Calculated properties

We ran PBEsol on AlCoRuNi (Pmmm) and found that its mean density of states in a window of roughly ±0.2 eV centred on EF is 1.065 states/eV per atom, its avg. Fermi velocity vF is 2.214 10⁵ m/s, its spin polarisation of the electronic states near the Fermi level is -52.40 %, its Voigt–Reuss–Hill shear modulus is 89.71 GPa, its E_Hill is 236.4 GPa and its maximum atom-resolved spin moment is 1.728 μ_B. When FeCo4 (I4/m) is calculated with PBEsol, the softest optical mode frequency at q = 0 (negative if unstable) is 188.9 cm⁻¹. When CaCrMnP2 (I-4m2, tetragonal) is calculated with BLYP (remark: doubtful: it includes the strain energy of another functional's geometry), the enthalpy of formation is -0.64 eV per atom. We ran PBEsol on Cd2MgSe2Te (Immm, orthorhombic) (lattice fixed to that of Pb2MgSe2Te) (remark: without LO-TO splitting) and found that its top zone-centre optical mode is 141 cm⁻¹. When HfSi3CGe3 (R3m, rhombohedral) is calculated with PET-OMat-S (machine-learned potential), the Voigt–Reuss–Hill shear modulus is 41.01 GPa, the E_Hill is 106.8 GPa, the elastic stiffness coefficient c11 is 155.9 GPa, the elastic stiffness coefficient c12 is 61.39 GPa, the elastic stiffness coefficient c13 is 53.99 GPa and the elastic stiffness coefficient c33 is 160.5 GPa. When WV3C4 (P-6m2, hexagonal) is calculated with BEEF-vdW, the mean density of states in a window of roughly ±0.2 eV centred on EF is 0.949 states/eV per atom. We ran r2SCAN+rVV10 on WPt3 (P63/mmc, hexagonal) and found that its enthalpy of formation is -0.22 eV per atom. We ran HSE06 on La3PS2 (Immm, orthorhombic) and found that its bulk modulus B0 is 83 GPa. We ran mBJ on Cs3KAu4 (Pm-3m) and found that its average electron effective mass is 0.46 m_e. We ran vdW-DF-cx on Ag2ScF5 (Immm, orthorhombic) (pressurized to 6 GPa) and found that its calculated Eg is 1.49 eV. When NiRu2 (P-3m1, trigonal) is calculated with r2SCAN, the density is 11.34 g cm⁻³, the mean nearest-neighbour (NN) spacing is 2.600 Å, the a-axis lattice constant is 2.642 Å, the unit cell dimension c is 6.318 Å and the average of the 12 shortest interatomic distances from the Ru site is 2.621 Å. When WCu2In (P4/mmm) is calculated with HSE12s+SOC, the mean density of states in a window of roughly ±0.2 eV centred on EF is 0.268 states/eV per atom and the avg. Fermi velocity vF is 7.011 10⁵ m/s. We ran LDA on MgCu2SnTe4 (I-42m, tetragonal) and found that its average volume per atom is 29.2 Å³/atom. When Ta3VW4 (Cmmm, orthorhombic) is calculated with PBEsol, the softest optical mode frequency at q = 0 (negative if unstable) is 129.0 cm⁻¹, the λe-ph is 0.402 and the electron mean free path at 300 K is 11.16 nm. We ran RPA@r2SCAN on AgIrS2 (R3m, rhombohedral) and found that its enthalpy of formation is -0.28 eV per atom. We ran r2SCAN on PVO4 (I41/amd) and found that its average volume per atom is 9.8 Å³/atom. Experimentally, PVO4 (Cmcm) has a volume of 10.65 Å³/atom (diffraction). When BaSr3Sb2O (I4mm, tetragonal) is calculated with r2SCAN0+SOC, the average volume per atom is 31.8 Å³/atom. When Ti3Mo3RhCu (R3, rhombohedral) is calculated with N12, the average volume per atom is 14.9 Å³/atom. We ran HSE06 on AuPt2Sn (P4/mmm, tetragonal) and found that its enthalpy of formation is -0.31 eV per atom. When CsAgPo (P4/nmm, tetragonal) (+2% (001) biaxial strain) is calculated with CAM-B3LYP+SOC, the average volume per atom is 41.0 Å³/atom. When Sr2ScO4 (I4/mmm, tetragonal) is calculated with HSE12s, the Voigt–Reuss–Hill shear modulus is 54.87 GPa, the E_Hill is 142.1 GPa, the elastic stiffness coefficient c11 is 209.8 GPa, the elastic stiffness coefficient c12 is 60.95 GPa, the elastic stiffness coefficient c13 is 63.46 GPa and the elastic stiffness coefficient c33 is 243.8 GPa. When Sn3Si7 (I-4m2, tetragonal) (uniaxial [110] strain of +1.5%) is calculated with vdW-DF-cx, the calculated Eg is 0.00 eV. When MgZnO2 (P-3m1) (+1% uniaxial strain along [0001]) is calculated with LDA, the average volume per atom is 9.3 Å³/atom. When MnAu5 (P-62m) is calculated with MACE-MPA-0 (machine-learned potential), the average volume per atom is 17.8 Å³/atom. We ran PBEsol+D3(BJ) on Ba3Cd3SbAs2H3 (R3, rhombohedral) and found that its enthalpy of formation is -0.68 eV per atom. We ran PBEsol on delafossite PdCoO2 (shear strain of +2.4% between the [11-20] and [0001] directions) and found that its ρ(300 K) is 4.5 μΩ·cm. Measurements on unstrained PdCoO2 (R-3m) find a resistivity of 3.05 μΩ cm (in the basal plane, 295 K, ion-beam-patterned bars). We ran AM05 on PbBi2TiO6 (R3, rhombohedral) and found that its calculated lowest direct band-gap energy E_dir is 2.571 eV. When RuCu5 (R32, rhombohedral) is calculated with PET-OMAD-S (machine-learned potential), the Voigt–Reuss–Hill shear modulus is 58.34 GPa, the E_Hill is 157.9 GPa, the elastic stiffness coefficient c11 is 276.3 GPa, the elastic stiffness coefficient c12 is 158.2 GPa, the elastic stiffness coefficient c13 is 113.2 GPa and the elastic stiffness coefficient c33 is 296.4 GPa. We ran PBEsol on Ti4Ru4C3N (I4mm, tetragonal) and found that its bulk modulus B0 is 279 GPa. We ran LDA on argutite (GeO2) and found that its average volume per atom is 9.2 Å³/atom. When it is measured, the volume is 9.21 Å³/atom (diffraction). When AlRu2B2 (P4/mbm, tetragonal) is calculated with r2SCAN, the mean density of states in a window of roughly ±0.2 eV centred on EF is 0.395 states/eV per atom. We ran r2SCAN on Ag2O3 (Fdd2, orthorhombic) (-2% (100) biaxial strain) and found that its strain energy Es is 5.628 meV/atom and its average in-plane stress (σxx + σyy)/2 (tensile > 0) is -3.684 GPa.